Calculated properties

compound	space group	case	theory	result	lab value
Sb$_{6}$S$_{2}$Te$_{7}$	C2/m, monoclinic	-	r²SCAN+D3(BJ)	a-axis lattice constant 20.64 Å; b-axis lattice constant 4.198 Å; cell parameter along the c axis 13.95 Å; crystal density 6.021 g/cm³; average nearest-neighbor distance 2.869 Å; interaxial angle β in the conventional cell 129.6 °	-
Ga$_{3}$Co$_{4}$Ti	I4/mmm, tetragonal	9 GPa	DFT (PBEsol)	a-axis lattice constant 3.945 Å; cell parameter along the c axis 11.52 Å; crystal density 9.125 g/cm³; average nearest-neighbor distance 2.433 Å; avg. NN distance at the Ga site (14 neighbors) 2.603 Å	-
hcp Cu	P6$_{3}$/mmc, hexagonal	-	r2SCAN meta-GGA	a-axis lattice constant 2.534 Å; cell parameter along the c axis 4.135 Å; crystal density 9.182 g/cm³; average nearest-neighbor distance 2.532 Å; shortest center-to-vertex distance in the Cu coordination polyhedron 2.532 Å; longest center-to-vertex distance in the Cu coordination polyhedron 2.534 Å	Cu (fc cubic, Fm-3m): density 8.96 g/cm³ (293 K)
Rb2Cu2STe	Amm2	+3% uniaxial strain along [010]	HSE06 hybrid DFT	a-axis lattice constant 5.172 Å; b-axis lattice constant 5.473 Å; cell parameter along the c axis 15.31 Å; crystal density 3.507 g/cm³; average nearest-neighbor distance 2.648 Å; shortest center-to-vertex distance in the Te coordination polyhedron 2.454 Å	-
Ba2LaTaO6	P21/c	+1.2% biaxial strain in the (010) plane	HSE06 hybrid DFT	a-axis lattice constant 6.209 Å; b-axis lattice constant 6.025 Å; cell parameter along the c axis 10.65 Å; crystal density 7.039 g/cm³; average nearest-neighbor distance 2.187 Å; shortest center-to-vertex distance in the La coordination polyhedron 2.379 Å	-
URh2Si2	I4/mmm	-	DFT (PBEsol)	a-axis lattice constant 3.962 Å; cell parameter along the c axis 10.01 Å; crystal density 10.56 g/cm³; average nearest-neighbor distance 2.496 Å; shortest center-to-vertex distance in the Si coordination polyhedron 2.333 Å; longest center-to-vertex distance in the Si coordination polyhedron 2.390 Å	a = 3.994, c = 9.993 Å (diffraction)
Ti$_{5}$Te$_{4}$	I4/m, tetragonal	-	r2SCAN meta-GGA	a-axis lattice constant 10.20 Å; cell parameter along the c axis 3.757 Å; crystal density 6.374 g/cm³; average nearest-neighbor distance 2.797 Å; shortest center-to-vertex distance in the Te coordination polyhedron 2.784 Å; longest center-to-vertex distance in the Te coordination polyhedron 2.901 Å	a = 10.164, c = 3.772 Å (tetragonal)
VTi$_{3}$O$_{8}$	C222, orthorhombic	(100)-plane biaxial strain: -1.5%	r2SCAN meta-GGA	a-axis lattice constant 5.434 Å; b-axis lattice constant 9.341 Å; cell parameter along the c axis 5.261 Å; crystal density 4.012 g/cm³; average nearest-neighbor distance 1.921 Å; longest center-to-vertex distance in the O coordination polyhedron 1.975 Å	-
CeRhIn	P-62m	-	r2SCAN meta-GGA	a-axis lattice constant 7.576 Å; cell parameter along the c axis 3.941 Å; crystal density 9.100 g/cm³; average nearest-neighbor distance 2.865 Å; shortest center-to-vertex distance in the Rh coordination polyhedron 2.742 Å; longest center-to-vertex distance in the Rh coordination polyhedron 3.017 Å	a = 7.547, c = 4.05 Å (Fe2P type)
PtNp	Cmcm, orthorhombic	-	DFT (PBEsol)	a-axis lattice constant 3.911 Å; b-axis lattice constant 10.29 Å; cell parameter along the c axis 4.233 Å; crystal density 16.85 g/cm³; average nearest-neighbor distance 2.784 Å; shortest center-to-vertex distance in the Pt coordination polyhedron 2.784 Å	-
PbBaF$_{6}$	R$\bar{3}$, rhombohedral	-	r2SCAN meta-GGA	a-axis lattice constant 7.427 Å; cell parameter along the c axis 7.515 Å; crystal density 6.364 g/cm³; average nearest-neighbor distance 2.174 Å	-
Pd3In	Pm-3m	-0.8% uniaxial strain along [111]	r2SCAN meta-GGA	a-axis lattice constant 4.002 Å; crystal density 11.24 g/cm³; average nearest-neighbor distance 2.820 Å; shortest center-to-vertex distance in the In coordination polyhedron 2.820 Å; longest center-to-vertex distance in the In coordination polyhedron 2.840 Å; average transverse strain 0.262 %	-
AuAgLa$_{2}$O$_{4}$	P$\bar{1}$, triclinic	[010] axis strained uniaxially by +1%	HSE06 hybrid DFT	a-axis lattice constant 3.842 Å; b-axis lattice constant 4.484 Å; cell parameter along the c axis 8.548 Å; crystal density 7.304 g/cm³; average nearest-neighbor distance 2.231 Å; shortest center-to-vertex distance in the O coordination polyhedron 2.021 Å	-
Co$_{10}$TaNb	P312, trigonal	1.5 GPa	r2SCAN meta-GGA	a-axis lattice constant 4.416 Å; cell parameter along the c axis 8.286 Å; crystal density 10.24 g/cm³; average nearest-neighbor distance 2.499 Å; avg. NN distance at the Ta site (12 neighbors) 2.552 Å	-
C$_{8}$H$_{6}$Se$_{2}$	P2$_{1}$/c, monoclinic	3 GPa	HSE06+D3	a-axis lattice constant 9.144 Å; b-axis lattice constant 5.405 Å; cell parameter along the c axis 7.408 Å; crystal density 2.562 g/cm³; average nearest-neighbor distance 1.211 Å; shortest center-to-vertex distance in the Se coordination polyhedron 1.843 Å	-
Rb$_{4}$K$_{8}$SbAsBi$_{2}$	Imm2, orthorhombic	2 GPa	DFT (PBEsol)	a-axis lattice constant 5.949 Å; b-axis lattice constant 20.20 Å; cell parameter along the c axis 10.30 Å; crystal density 3.406 g/cm³; average nearest-neighbor distance 3.336 Å; shortest center-to-vertex distance in the As coordination polyhedron 3.234 Å	-
NiPS$_{3}$	C2/m, monoclinic	-	r²SCAN+rVV10	a-axis lattice constant 5.799 Å; b-axis lattice constant 10.04 Å; cell parameter along the c axis 6.622 Å; crystal density 3.346 g/cm³; average nearest-neighbor distance 2.112 Å; interaxial angle β in the conventional cell 107.0 °	a = 5.812 Å (on the paper's own axes)
PbSb2O6	P-31m	-	r2SCAN meta-GGA	a-axis lattice constant 5.318 Å; cell parameter along the c axis 5.405 Å; crystal density 6.857 g/cm³; average nearest-neighbor distance 2.062 Å; shortest center-to-vertex distance in the Pb coordination polyhedron 2.572 Å; longest center-to-vertex distance in the Pb coordination polyhedron 2.572 Å	a = 5.301, c = 5.379 Å (diffraction)
double perovskite La$_{2}$MgGeO$_{6}$	-	(0001)-plane biaxial strain: -1%	HSE06 hybrid DFT	a-axis lattice constant 5.459 Å; cell parameter along the c axis 13.37 Å; crystal density 6.796 g/cm³; average nearest-neighbor distance 2.004 Å; shortest center-to-vertex distance in the La coordination polyhedron 2.413 Å; longest center-to-vertex distance in the La coordination polyhedron 2.413 Å	-
HgSrGeSe$_{4}$	Ama2, orthorhombic	2 GPa	r2SCAN meta-GGA	a-axis lattice constant 10.71 Å; b-axis lattice constant 10.62 Å; cell parameter along the c axis 6.658 Å; crystal density 5.936 g/cm³; average nearest-neighbor distance 2.492 Å; shortest center-to-vertex distance in the Sr coordination polyhedron 3.134 Å	HgSrGeSe4 (Ama2): a = 10.838, b = 10.746, c = 6.638 Å (293 K, diffraction, on the paper's own axes); HgSrGeSe4 (orthorhombic, Ama2) at ambient pressure: density 5.814 g/cm³ (153 K, calculated from the unit cell)
AlMn$_{3}$Cr$_{2}$	P4/mmm, tetragonal	-	r2SCAN meta-GGA	a-axis lattice constant 2.807 Å; cell parameter along the c axis 8.524 Å; crystal density 7.316 g/cm³; average nearest-neighbor distance 2.395 Å; shortest center-to-vertex distance in the Mn coordination polyhedron 2.347 Å; longest center-to-vertex distance in the Mn coordination polyhedron 2.807 Å	-
C$_{4}$H$_{6}$N$_{2}$Te$_{2}$Ge	Pmmn, orthorhombic	1 GPa	HSE06+D3	a-axis lattice constant 7.792 Å; b-axis lattice constant 10.62 Å; cell parameter along the c axis 5.570 Å; crystal density 2.953 g/cm³; average nearest-neighbor distance 1.278 Å	-
CoSc$_{2}$Mg$_{2}$	I4/mmm, tetragonal	-	DFT (PBEsol)	a-axis lattice constant 3.125 Å; cell parameter along the c axis 19.92 Å; crystal density 3.371 g/cm³; average nearest-neighbor distance 2.851 Å; shortest center-to-vertex distance in the Sc coordination polyhedron 2.671 Å; longest center-to-vertex distance in the Sc coordination polyhedron 3.246 Å	-
Ga$_{3}$Ru$_{8}$V$_{4}$Si	Pmmm, orthorhombic	[010] axis strained uniaxially by -2%	r2SCAN meta-GGA	a-axis lattice constant 5.993 Å; b-axis lattice constant 5.837 Å; cell parameter along the c axis 6.010 Å; crystal density 9.870 g/cm³; average nearest-neighbor distance 2.567 Å; shortest center-to-vertex distance in the Si coordination polyhedron 2.559 Å	-